compound  symmetry  system  functional  remark  result  experiment
Tl<sub>2</sub>HSeBr  #11  (001) in-plane biaxial strain of +2.4%  PBEsol  -  lowest optical phonon at the zone centre (negative if imaginary) 15.14 cm⁻¹; mean electronic relative permittivity 7.526; long-wavelength refractive index (mean over directions) 2.743  -
GaCl2I  C2/m  -  CAM-B3LYP  -  computed smallest direct gap 6.960 eV  -
TlLiI<sub>2</sub>  #63  -  LDA  without LO-TO splitting  highest zone-center phonon frequency 346 cm-1  -
Hg<sub>2</sub>Cd<sub>2</sub>Se<sub>3</sub>Te  #156  -  LDA  -  bulk modulus 53 GPa  -
CuScS<sub>2</sub>  #113  -  HSE06  -  computed band gap 1.80 eV  CuScS2 (P3m1): band gap = 2.05 eV (powder, diffuse reflection spectroscopy)
BaGaPO  P3m1  -  PBEsol  -  lowest optical phonon at the zone centre (negative if imaginary) 87.89 cm⁻¹; mean electronic relative permittivity 7.836; mean lattice thermal conductivity at 300 K 4.940 W/(m K); lattice thermal conductivity across the c axis at 300 K 5.297 W/(m K); lattice thermal conductivity along the c axis at 300 K 4.226 W/(m K); mean lattice thermal conductivity at 300 K with a single isotope of each element 4.968 W/(m K)  -
HfCu<sub>2</sub>Ba<sub>2</sub>SeS<sub>4</sub>  #12  -  WC  doubtful: it includes the strain energy of another functional's geometry  energy of mixing from Ba2Cu2HfS5 and Ba2Cu2HfSe5 in the C2/m structure 12.97 meV/atom  -
AlGaP2  P-4m2  2 + 2 superlattice  PBEsol  -  volume 20.3 Å³/atom  -